First-principles data

Q: What does LDA give for NbSi2C3 [No. 44]?
A: The computed energy gap is 0.00 eV.

Q: What does PET-OMat-S (machine-learned potential) give for chalcopyrite CdSnAs2 [I-42d]?
A: The elastic stiffness constant C44 is 26.71 GPa, the Poisson's ratio from the Hill-averaged bulk and shear moduli is 0.304, the polycrystalline longitudinal elastic wave velocity vl is 3.562 km s⁻¹, the transverse wave speed cT in a polycrystalline solid is 1.891 km s⁻¹ and the θD from the mean sound velocity is 203.4 K.
Measurements on it find a transverse speed of sound of 2.06 km/s and a Debye temperature of 234.4 K (T -> 0 K).

Task: estimate the MACE-MPA-0 (machine-learned potential) result for CdHgPCl [P3m1] (remark: without LO-TO splitting).
Answer: ω_max(Γ) 293 1/cm

Task: estimate the PBE+D3(BJ) result for ordered ZrSnS3.5Se0.5 [No. 156].
Answer: conduction-band effective mass 0.62 m₀

Task: estimate the PBEsol result for θ-alumina [No. 12] (under biaxial strain of -4.5% in the (001) plane) (remark: doubtful).
Answer: largest Al–ligand distance in the first coordination shell 1.959 Å

Task: estimate the PBEsol result for CsV2P2 [I4/mmm] (on the lattice of CsMn2P2).
Answer: electronic density of states near the Fermi level (within about 0.2 eV) 0.918 states/eV per atom

Q: What does PBEsol give for PtInSn [No. 115]?
A: The electronic density of states near the Fermi level (within about 0.4 eV) is 0.332 states/eV per atom and the energy relative to the Pmmn ordering is 0.425 meV/atom.

Task: estimate the HSEsol result for antiperovskite Fe3RhN [No. 221] (under biaxial strain of -0.5% in the (001) plane).
Answer: total magnetic moment per atom 2.00 Bohr magnetons per atom
In the lab, unstrained Fe3RhN (Pm-3m) shows a net moment of 1.66 μB/atom (from the saturation magnetisation).

Q: What does RPBE give for cubic aluminum phosphide ((001)-plane biaxial strain: +2.25%, cell clamped out of plane)?
A: The static dielectric constant is 10.7.
When unstrained AlP (F-43m) is measured, the static permittivity is 9.8 (compilation).

Task: estimate the WC result for bismuth oxyselenide [No. 139].
Answer: computed minimum direct energy gap 1.445 eV

Q: What does HSE06 give for an ultrathin sheet of TiSn2S3Se3 (uniaxial strain of +1% parallel to the shortest primitive vector, no Poisson relaxation)?
A: The computed energy gap is 0.87 eV.

Task: estimate the TPSS result for ordered Hf0.75Zr0.25O2 [No. 15] (remark: doubtful: it includes the strain energy of another functional's geometry).
Answer: formation energy per atom -3.55 eV atom⁻¹